We ran LDA on PbSi$_{2}$C$_{2}$Sn in P3m1, trigonal (uniaxially strained by -2.4% along [0001]) and found that its average DOS within approximately ±0.4 eV of the Fermi level is 0.260 states/eV per atom.

When Ga$_{3}$Al$_{3}$N$_{4}$As$_{2}$ in Pmm2, orthorhombic (uniaxially strained by +2% along [010]) is calculated with r²SCAN, the average DOS within approximately ±0.4 eV of the Fermi level is 0.085 states/eV per atom, the strain energy per atom is 2.836 meV atom⁻¹ and the applied uniaxial stress (σ > 0 for tension) is 3.359 GPa.

We ran PET-OMAD-S (machine-learned potential) on Pb$_{2}$TeS in P4/mmm, tetragonal (+3.6% shear deformation between [110] and [001]) (remark: without LO-TO splitting) and found that its highest phonon wavenumber at q = 0 (without LO–TO splitting) is 98 cm^-1.

When Zr$_{2}$N$_{2}$O in P2$_{1}$/m, monoclinic (+1.5% biaxial strain parallel to (001)) is calculated with PET-MAD-S 1.6 (machine-learned potential) (remark: without LO-TO splitting), the highest phonon wavenumber at q = 0 (without LO–TO splitting) is 681 cm^-1.

We ran GGA-PBEsol on Ti$_{3}$W$_{2}$Cu$_{5}$ in P3m1, trigonal (pressurized to 10 GPa) and found that its cell volume per atom is 13 A^3/atom.

When TiGeSi in C2/c, monoclinic is calculated with r²SCAN, the average DOS within approximately ±0.2 eV of the Fermi level is 0.336 states/eV per atom.

We ran PET-MAD-S 1.6+D3(BJ) (machine-learned potential) on NaPF$_{4}$ in R$\bar{3}$m, rhombohedral (remark: without LO-TO splitting) and found that its highest phonon wavenumber at q = 0 (without LO–TO splitting) is 448 cm^-1.

We ran PBE+D3(BJ) on 3R-MoS2 in R3m (at 4 GPa) (remark: without LO-TO splitting) and found that its highest phonon wavenumber at q = 0 (without LO–TO splitting) is 470 cm^-1. As measured, MoS2 (P63/mmc) at ambient pressure has a highest zone-centre phonon of 470 cm⁻¹ (300 K, infrared reflectivity).